Computed values

## Sb$_{4}$PSe$_{7}$ (P$\bar{3}$m1)
r2SCAN results
ratio of the two largest principal plasma energies (smaller/larger): 1
solar-weighted absorptance of a planar surface: 37 %
daylight transmittance at a film thickness of 10 nm: 9 %
−ε′/ε″ (633 nm): 0.00
reflectance at 633 nm: 64 %
reflectance difference between polarizations at 633 nm: 1 points

## Al$_{2}$BeSiN$_{4}$ (I$\bar{4}$2m)
DD-RSH-CAM results
computed DD-RSH-CAM direct–fundamental gap difference E$_{g}$,dir − E$_{g}$: 0.00 eV

## ilmenite-type ZnGeO$_{3}$ (R$\bar{3}$)
r2SCAN with independent particles and HSE06's gap, at 589 nm results
birefringence at 589 nm (if below the direct band gap): 0.020
n at 589 nm (for ħω < direct E$_{g}$): 1.94

## ZrSi2-type TiGe$_{2}$(111) slab
r2SCAN results
work function: 4.5 eV

## chalcopyrite LiInTe2 (I-42d)
r2SCAN+rVV10 results
crystal density: 4.79 g/cc
formation energy ΔE$_{cp}$ relative to the most competing phases: -31 meV per atom
E$_{coh}$: 3.07 eV/atom
experiment: density 4.87 g/cm³ (tetragonal)

## ordered ZnTe$_{0.25}$S$_{0.75}$ (Pmn2$_{1}$)
derived from AMSET without the carriers' screening of phonons (r2SCAN's bands fitted to HSE06's, with spin-orbit coupling), and from the phonons' Boltzmann equation (r2SCAN+rVV10) results
maximum p-type thermoelectric figure of merit at 600 K (κ$_{L}$ scaled from 300 K): 0.0467

## mullite-type Al$_{5}$O$_{9}$B
a fit to the RPA's screening (on r2SCAN's bands) results
range-separation parameter of the model dielectric function: 1.40 Å⁻¹

## Fe$_{6}$ZrGe$_{6}$ (P6/mmm)
r2SCAN results
net spin moment: 0.0 Bohr magnetons per atom

## Rb2HfS3 (Pnma), (010) surface
r2SCAN+rVV10 results
ionization potential: 4.1 eV

## Mo$_{8}$W$_{2}$Nb(11$\bar{2}$) slab (C2/m)
r2SCAN results
surface energy γ: 3.4 J m-2

## K$_{2}$SiAs$_{2}$ (Ibam)
r2SCAN results
net spin moment: 0.0 Bohr magnetons per atom

## GaZnNi (P6$_{3}$/mmc)
r2SCAN results
bulk elastic modulus: 142 GPa

## Al4CO4 (Cmc21)
Boltzmann equation in r2SCAN results
relative coherence contribution to the lattice thermal conductivity at 300 K (BTE, r2SCAN): 1.00 %
max-to-min anisotropy ratio of the phonon thermal conductivity at 300 K from r²SCAN BTE calculations: 1.61
minimum over directions of the lattice thermal conductivity κ$_{l}$ at 300 K from r2SCAN Boltzmann transport: 37.10 W/(m K)
mean phonon Γ/ω at 300 K (r2SCAN BTE): 0.40 %
average lattice thermal conductivity at 300 K (r2SCAN): 47.73 W/(m K)

## 3C-SiC (F-43m)
a calculation of effective masses (r2SCAN on HSE06's structure, without spin-orbit coupling) results
conduction-band density of states effective mass: 0.67 m_e
hole density-of-states effective mass: 3.31 m_e
avg. m$_{h}$*: 0.66 m_e
minimum interband spacing to the next-higher band over near-edge electron states: 3.10 eV
electron effective mass in the lightest direction: 0.30 m_e
electron effective mass in the heaviest direction: 0.30 m_e
experiment: hole mass 0.45 m_e (3C), electron mass 0.345 m_e (cubic, average mass at X valley)

## MgCa$_{3}$Te$_{4}$ (R$\bar{3}$m)
r2SCAN results
enthalpy of formation: -1.7 eV/atom

## L12 Ru$_{3}$Nb
PBEsol results
enthalpy of formation: -0.1 eV/atom

## ZnCu$_{2}$GeTeS$_{3}$ (Cm)
Boltzmann equation in r2SCAN results
relative coherence contribution to the lattice thermal conductivity at 300 K (BTE, r2SCAN): 1.76 %
max-to-min anisotropy ratio of the phonon thermal conductivity at 300 K from r²SCAN BTE calculations: 1.25
lowest directional κ$_{L}$ at 300 K (r2SCAN): 5.82 W/(m K)
mean phonon Γ/ω at 300 K (r2SCAN BTE): 2.70 %
κ$_{l}$,avg (300 K, phonon BTE, r2SCAN): 6.49 W/(m K)

## cubic BAs (F-43m)
r2SCAN+rVV10 results
cell volume per atom: 14 Å3/atom
experiment: volume 13.63 Å³/atom (diffraction)

## ThCu2Si2 (I4/mmm), (104) surface
r2SCAN results
surface energy γ: 1.4 J m-2

## Ni$_{15}$Mn$_{2}$Y$_{2}$ (R$\bar{3}$m)
r2SCAN results
shear elastic modulus: 83 GPa
elastic modulus: 212 GPa

## NaMg$_{3}$H$_{2}$As$_{3}$O$_{12}$ (C2/c)
r2SCANh results
ε$_{s}$: 10

## Cu$_{3}$P$_{2}$O$_{8}$ (P$\bar{1}$)
r2SCAN+U results
remark: without scattering by spins
κ$_{ph}$,a (300 K, r2SCAN+U BTE): 6.18 W/(m K)
lattice thermal conductivity along the b axis at 300 K (BTE, r2SCAN+U): 3.78 W/(m K)
c-axis lattice thermal conductivity at 300 K from the Boltzmann transport equation with r2SCAN+U: 5.73 W/(m K)
largest principal value of the r2SCAN+U BTE lattice thermal conductivity tensor at 300 K: 6.97 W/(m K)
orientation-averaged κ$_{ph}$ at 300 K with all elements monoisotopic (Boltzmann transport, r2SCAN with a Hubbard U correction): 5.19 W/(m K)

## InSc$_{2}$C(0001) slab (P6$_{3}$/mmc)
r2SCAN+rVV10 results
surface energy γ: 1.5 J m-2

## SiSe (Cmc2$_{1}$)
HSE06 results
minimum direct CB1–CB2 splitting near the CBM (HSE06, up to 5 eV): 1.14 eV